First-principles data

crystal & space group & functional & V/N [Å3/atom] & lab value \\
\hline
C15 Laves phase CeIr$_2$ & - & r2SCAN-L & 18.5 & - \\
zinc-blende CuI & - & PBEsol, at 300 K with vibrations, on the crystal relaxed again in that & 26.6 & volume 29.08 Å³/atom (diffraction) \\
CsGeB$_3$O$_7$ & Pna2$_1$ & vdW-DF3-opt2 & 13.6 & volume 13.69 Å³/atom (293 K, diffraction) \\
NbN & Fm$\bar{3}$m & rVV10 & 11.1 & volume 10.47 Å³/atom (diffraction) \\
Ba$_2$BiFeS$_5$ & Pnma & PBE+D3 & 25.5 & volume 26.52 Å³/atom (293 K, diffraction) \\
Tl$_2$Cu$_2$SnS$_4$ & Ibam & DFT (r2SCAN) & 23.0 & volume 22.58 Å³/atom (175 K, diffraction) \\
YLF (LiYF$_4$) & - & DFT-PBEsol & 11.8 & volume 11.93 Å³/atom (diffraction) \\
YAu$_3$ & Pmmn & hybrid DFT (HSE06) & 19.8 & - \\
ReSi & P213 & DFT-PBE & 13.8 & volume 13.61 Å³/atom (diffraction) \\
ZnWO$_4$ & P2/c & vdW-DF-cx & 11.0 & volume 11.03 Å³/atom (diffraction) \\
Ce3Pd3Bi4 & I-43d & DFT-PBEsol & 24.2 & - \\
K$_3$SmGa$_3$B$_{12}$S$_{12}$I & P6$_3$22 & r2SCAN+rVV10 & 20.6 & volume 21.05 Å³/atom (293 K, diffraction) \\
CeB$_6$ & Pm$\bar{3}$m & vdW-DF-cx & 9.9 & volume 10.16 Å³/atom (338 K, diffraction) \\
LBO (LiB$_3$O$_5$) & - & B3LYP & 9.1 & volume 8.90 Å³/atom (293 K, diffraction) \\
defect chalcopyrite HgGa$_2$Se$_4$ & - & r2SCAN+rVV10 & 25.5 & - \\
monoclinic HfO$_2$ & - & PBE0 & 11.6 & volume 11.53 Å³/atom (diffraction) \\
CuSiO$_3$·H$_2$O & R$\bar{3}$ & PBEsol, at 300 K with vibrations, on the crystal relaxed again in that & 10.0 & volume 9.92 Å³/atom (diffraction) \\
antifluorite Li$_2$S & Fm$\bar{3}$m & DFT-PBE & 15.5 & volume 15.62 Å³/atom (diffraction) \\
CeMoO$_4$Cl & Pc & DFT-PBEsol & 15.0 & volume 15.71 Å³/atom (297 K, diffraction) \\
rock-salt SrSe & Fm-3m & DFT (r2SCAN) & 30.9 & volume 30.23 Å³/atom (diffraction) \\
tetragonal V$_5$Si$_3$ & - & r2SCAN+D4 & 12.7 & volume 13.21 Å³/atom (diffraction) \\
K$_2$EuSiSe$_5$ & P2$_1$/c & r2SCAN+D4 & 28.1 & volume 28.44 Å³/atom (171 K, diffraction) \\
SrMn2As2 & P-3m1 & r2SCAN0 & 24.0 & - \\
defect chalcopyrite CdIn$_2$Te$_4$ & - & revPBE+D3 & 34.0 & volume 34.10 Å³/atom (diffraction) \\